We ran HSE on K2CuF4 [I4/mmm] and found that its calculated smallest direct band-gap energy E<sub>g</sub>,dir is 3.79 eV. When LiCdNp<sub>2</sub>O<sub>8</sub> [Cmm2, #35] is calculated with r2SCAN+U, the calculated smallest direct band-gap energy E<sub>g</sub>,dir is 1.38 eV and the calculated E<sub>g</sub>^SOC is 1.05 eV. When CaMnSe<sub>2</sub> [P-3m1, #164] is calculated with HSE, the calculated smallest direct band-gap energy E<sub>g</sub>,dir is 2.80 eV. When RbTmS<sub>2</sub> [R-3m, #166] is calculated with HSE (remark: 4f levels left out), the calculated smallest direct band-gap energy E<sub>g</sub>,dir is 4.07 eV. We ran HSE on PbCuTe<sub>2</sub>O<sub>7</sub> [Pbcm, #57] and found that its calculated smallest direct band-gap energy E<sub>g</sub>,dir is 3.52 eV and its calculated E<sub>g</sub>^SOC is 3.48 eV. When BaSrSiSe4 [P21/m] is calculated with r2SCAN+rVV10, the calculated smallest direct band-gap energy E<sub>g</sub>,dir is 2.60 eV. In experiments on Ca3AlSb3 (Pnma), the band gap is 0.65 eV. When Ca<sub>3</sub>AlSb<sub>3</sub> [Cmce, #64] is calculated with HSE, the calculated smallest direct band-gap energy E<sub>g</sub>,dir is 0.94 eV, the calculated E<sub>g</sub>^SOC is 0.73 eV and the calculated smallest same-k valence-to-conduction gap with SOC is 0.73 eV. We ran HSE on Tl<sub>2</sub>TbDyS<sub>4</sub> [P2/m, #10] (remark: 4f levels left out) and found that its calculated smallest direct band-gap energy E<sub>g</sub>,dir is 2.34 eV, its calculated E<sub>g</sub>^SOC is 1.94 eV and its calculated smallest same-k valence-to-conduction gap with SOC is 2.32 eV. When CaIrCl<sub>6</sub> [C2/m, #12] is calculated with HSE, the calculated smallest direct band-gap energy E<sub>g</sub>,dir is 1.52 eV. We ran HSE on C5H12ClNO2 [P21] and found that its calculated smallest direct band-gap energy E<sub>g</sub>,dir is 6.65 eV and its calculated E<sub>g</sub>^SOC is 6.64 eV. When strontium tellurate [I4<sub>1</sub>/a, #88] is calculated with r²SCAN, the calculated smallest direct band-gap energy E<sub>g</sub>,dir is 3.14 eV and the calculated E<sub>g</sub>^SOC is 3.15 eV. When FeTi<sub>2</sub>(PO<sub>4</sub>)<sub>3</sub> [R-3c, #167] is calculated with HSE, the calculated smallest direct band-gap energy E<sub>g</sub>,dir is 0.51 eV. We ran HSE on CsRb<sub>2</sub>AgF<sub>4</sub> [Cmcm, #63] and found that its calculated smallest direct band-gap energy E<sub>g</sub>,dir is 4.68 eV, its calculated E<sub>g</sub>^SOC is 4.58 eV and its calculated smallest same-k valence-to-conduction gap with SOC is 4.58 eV. We ran r2SCAN+rVV10 on MnH2C6O4S [C2/c, monoclinic] and found that its calculated smallest direct band-gap energy E<sub>g</sub>,dir is 2.29 eV. We ran r2SCAN+rVV10 on NH<sub>4</sub>SbO<sub>2</sub> [P2<sub>1</sub>/c, #14] and found that its calculated smallest direct band-gap energy E<sub>g</sub>,dir is 3.54 eV and its calculated E<sub>g</sub>^SOC is 3.21 eV. When CdCON<sub>2</sub>H<sub>4</sub>Cl<sub>2</sub> [P-1, #2] is calculated with GW (G0W0@r2SCAN), the calculated smallest direct band-gap energy E<sub>g</sub>,dir is 6.63 eV, the QP weight at the VBM is 0.80, the quasiparticle weight at the conduction band minimum is 0.85, the calculated E<sub>g</sub>^SOC is 6.55 eV and the calculated smallest same-k valence-to-conduction gap with SOC is 6.63 eV. When Cu<sub>3</sub>AuS<sub>2</sub> [P1, #1] is calculated with r²SCAN, the calculated smallest direct band-gap energy E<sub>g</sub>,dir is 1.00 eV and the calculated E<sub>g</sub>^SOC is 0.50 eV. When Ca<sub>7</sub>Ge<sub>2</sub>NbN<sub>9</sub> [P2<sub>1</sub>/m, #11] is calculated with HSE, the calculated smallest direct band-gap energy E<sub>g</sub>,dir is 3.39 eV and the calculated E<sub>g</sub>^SOC is 3.38 eV. When LiMgInBr<sub>6</sub> [P-31c, #163] is calculated with r2SCAN+rVV10, the calculated smallest direct band-gap energy E<sub>g</sub>,dir is 3.06 eV. When Ca<sub>2</sub>AgPuO<sub>6</sub> [C2/m, #12] is calculated with HSE, the calculated smallest direct band-gap energy E<sub>g</sub>,dir is 1.73 eV. We ran HSE on ordered Cs<sub>0.5</sub>Rb<sub>0.5</sub>InBr<sub>4</sub> [I-4, #82] and found that its calculated smallest direct band-gap energy E<sub>g</sub>,dir is 4.11 eV and its calculated E<sub>g</sub>^SOC is 4.02 eV. We ran HSE on BaCdGa<sub>4</sub>O<sub>8</sub> [Imm2, #44] and found that its calculated smallest direct band-gap energy E<sub>g</sub>,dir is 4.10 eV and its calculated E<sub>g</sub>^SOC is 4.05 eV. We ran r2SCAN+rVV10 on C<sub>28</sub>H<sub>32</sub>CdO<sub>9</sub> [C2, #5] and found that its calculated smallest direct band-gap energy E<sub>g</sub>,dir is 3.04 eV. When LaTa<sub>2</sub>O<sub>5</sub>N [P2<sub>1</sub>, #4] is calculated with HSE, the calculated smallest direct band-gap energy E<sub>g</sub>,dir is 3.78 eV, the calculated E<sub>g</sub>^SOC is 3.63 eV and the calculated smallest same-k valence-to-conduction gap with SOC is 3.76 eV. When LiYGe<sub>2</sub>O<sub>6</sub> [C2/c, #15] is calculated with r²SCAN, the calculated smallest direct band-gap energy E<sub>g</sub>,dir is 4.56 eV. We ran HSE on MoCr<sub>2</sub>Si<sub>6</sub> [C222, #21] and found that its calculated smallest direct band-gap energy E<sub>g</sub>,dir is 1.34 eV and its calculated E<sub>g</sub>^SOC is 1.10 eV. We ran HSE on C<sub>16</sub>H<sub>11</sub>AgF<sub>2</sub>N<sub>3</sub>O<sub>2</sub>P [P-1, #2] and found that its calculated smallest direct band-gap energy E<sub>g</sub>,dir is 2.63 eV and its calculated E<sub>g</sub>^SOC is 2.61 eV. When Zn<sub>2</sub>MnNbO<sub>6</sub> [P1, #1] is calculated with HSE, the calculated smallest direct band-gap energy E<sub>g</sub>,dir is 2.86 eV. In experiments on CdP2 (P43212), the band gap is 2.02 eV (single crystal, 293 K). In experiments on CdP2 (phase not stated), the band gap is 2.02 eV. When orthorhombic cadmium diphosphide is calculated with HSE, the calculated smallest direct band-gap energy E<sub>g</sub>,dir is 2.43 eV and the calculated E<sub>g</sub>^SOC is 2.10 eV. We ran r²SCAN on Na2LiAg3Cl6 [C2/m] and found that its calculated smallest direct band-gap energy E<sub>g</sub>,dir is 3.27 eV. When InTa7O19 [P-6c2] is calculated with HSE, the calculated smallest direct band-gap energy E<sub>g</sub>,dir is 3.65 eV, the calculated E<sub>g</sub>^SOC is 3.57 eV and the calculated smallest same-k valence-to-conduction gap with SOC is 3.57 eV. When NaNbO<sub>2</sub> [P6<sub>3</sub>/mmc, #194] is calculated with HSE, the calculated smallest direct band-gap energy E<sub>g</sub>,dir is 2.41 eV and the calculated E<sub>g</sub>^SOC is 2.26 eV.